## Rb$_{2}$BaO$_{2}$ in R-3m
hybrid DFT (HSE06) results
calculated band gap: 2.0 eV

## Zr$_{2}$N$_{2}$Po in P2$_{1}$/m
hybrid DFT (HSE06) results
calculated band gap: 1.1 eV

## Ca3Mn3SnO8 in R-3m
hybrid DFT (HSE06) results
calculated band gap: 3.4 eV

## Ca$_{3}$BeCdAs$_{2}$S$_{2}$ in R-3m
r²SCAN+rVV10 results
calculated band gap: 0.9 eV

## Ga3AlP4 in I-42m
DFT (r2SCAN) results
calculated band gap: 1.9 eV

## Ca3V2H4Si2O8 in I-42d
hybrid DFT (HSE06) results
calculated band gap: 3.5 eV

## Ti$_{2}$V$_{10}$W$_{3}$Ag$_{5}$ in P4/mmm
DFT (r2SCAN) results
calculated band gap: 0.0 eV

## La2Pd3O9 in I23
hybrid DFT (HSE06) results
calculated band gap: 2.9 eV

## La$_{6}$SnTe$_{7}$ in P2$_{1}$
hybrid DFT (HSE06) results
calculated band gap: 0.5 eV

## SrZrW$_{2}$N$_{6}$ in C2/c
hybrid DFT (HSE06) results
calculated band gap: 2.8 eV

## CuSc5O8 in F-43m
hybrid DFT (HSE06) results
calculated band gap: 3.0 eV

## InGa$_{2}$P$_{3}$ in Cc
hybrid DFT (HSE06) results
calculated band gap: 2.2 eV

## Ti$_{4}$Co$_{7}$Ge$_{4}$ in P-43m
DFT (r2SCAN) results
calculated band gap: 0.0 eV

## Au$_{8}$Ge$_{5}$P$_{11}$ in P1
DFT (r2SCAN) results
calculated band gap: 0.0 eV

## La$_{2}$AgPO$_{2}$ in P3m1
DFT (r2SCAN) results
calculated band gap: 0.1 eV

## ordered In$_{0.875}$Al$_{0.125}$P in F-43m
hybrid DFT (HSE06) results
calculated band gap: 1.7 eV

## Ca$_{2}$RhNbO$_{6}$ in P2$_{1}$/c
hybrid DFT (HSE06) results
calculated band gap: 2.7 eV

## K$_{2}$AgBi in Cmcm
HSE06 with spin-orbit coupling results
calculated band gap: 1.1 eV

## MoB$_{6}$O$_{12}$ in R-3
hybrid DFT (HSE06) results
calculated band gap: 4.2 eV

## PaO(BO3) in Pmma
hybrid DFT (HSE06) results
calculated band gap: 4.8 eV

## Na$_{2}$Si$_{6}$O$_{13}$ in P2$_{1}$/c
hybrid DFT (HSE06) results
calculated band gap: 6.7 eV

## TlPb$_{2}$BiTe$_{4}$ in P4/mmm
DFT (r2SCAN) results
calculated band gap: 0.0 eV

## Ca$_{4}$Bi$_{2}$Al$_{8}$Te$_{13}$ in I-4
r²SCAN+rVV10 results
calculated band gap: 1.7 eV

## chalcopyrite copper indium ditelluride
hybrid DFT (HSE06) results
calculated band gap: 1.0 eV
measured: band gap = 1.06 eV

## bismuth tungsten oxide (Bi$_{2}$WO$_{6}$) in P2$_{1}$2$_{1}$2$_{1}$
hybrid DFT (HSE06) results
calculated band gap: 3.4 eV

## Ba3ZnO4 in I-43d
hybrid DFT (HSE06) results
calculated band gap: 4.4 eV

## CuZn$_{10}$GaS$_{12}$ in P31m
an optimally tuned hybrid with spin-orbit coupling results
calculated band gap: 2.2 eV

## CaLaYO$_{4}$ in Pnma
hybrid DFT (HSE06) results
calculated band gap: 4.6 eV

## Ta$_{4}$RePt$_{2}$ in P4/nmm
DFT (r2SCAN) results
calculated band gap: 0.0 eV

## GaAlIr$_{2}$Te$_{8}$ in P2
r²SCAN+D4 results
calculated band gap: 0.0 eV

## YZr$_{4}$C$_{4}$N in I4/mmm
DFT (PBEsol) results
calculated band gap: 0.0 eV

## Cd2SiTe4 in I-4
r²SCAN+rVV10 results
calculated band gap: 1.5 eV